Computed values

With WC, we obtain for trigonal MgMnF<sub>6</sub> in P312, #149 a maximum atom-resolved spin moment of 2.664 μ_B, a MCA energy (positive for easy-axis anisotropy) of -0.009 meV atom⁻¹, a uniaxial magnetocrystalline anisotropy constant K<sub>u</sub> (positive for easy axis) of -0.130 MJ/m³ and an orbital magnetic moment of the most magnetic element of -0.013 μ_B.
Calculations on monoclinic C<sub>18</sub>H<sub>10</sub>Se<sub>2</sub> in P2<sub>1</sub>/c, #14 with HSE06+D3(BJ) yield an average volume per atom of 10.7 A^3/atom.
Calculations on triclinic ordered AgGaS<sub>0.5</sub>Se<sub>1.5</sub> in P1, #1 (P1 order with 50% unlike pairs) with r²SCAN yield an average volume per atom of 23.8 A^3/atom.
With GGA-PBEsol, we obtain for orthorhombic ordered Sn<sub>0.5</sub>Ge<sub>0.5</sub>GaP<sub>2</sub> in Fmm2, #42 a heat of formation of -0.08 eV per atom.
Calculations on triclinic C<sub>10</sub>H<sub>10</sub>Cl<sub>2</sub>HgN<sub>6</sub>O<sub>2</sub> in P-1, #2 (at 4.5 GPa) with DD-RSH-CAM yield a theoretical E<sub>g</sub> (direct) of 4.638 eV.
Experimentally, unstrained Mg14Si5O24 (Pbam) has a volume of 9.72 Å³/atom (diffraction). Calculations on anhydrous phase B (Mg<sub>14</sub>Si<sub>5</sub>O<sub>24</sub>) (+1% biaxial strain in the (001) plane) with HSE yield an average volume per atom of 9.9 A^3/atom.
With PET-OMat-S (machine-learned potential), we obtain for Pd4AuCuSn2 in Pmmm (remark: without LO-TO splitting) an ω<sub>max</sub>(Γ) of 184 cm⁻¹.
With HSE06+D3, we obtain for monoclinic PbRuO<sub>3</sub> in P2<sub>1</sub>/m, #11 a theoretical E<sub>g</sub> (direct) of 1.258 eV and a reciprocal of the direction-averaged inverse hole effective mass of 0.730 mₑ.